[r²SCAN] B2 FeCo [Pm-3m]: average volume per atom = 11.4 Å3/atom; vs expt.: volume = 11.66 Å³/atom (diffraction)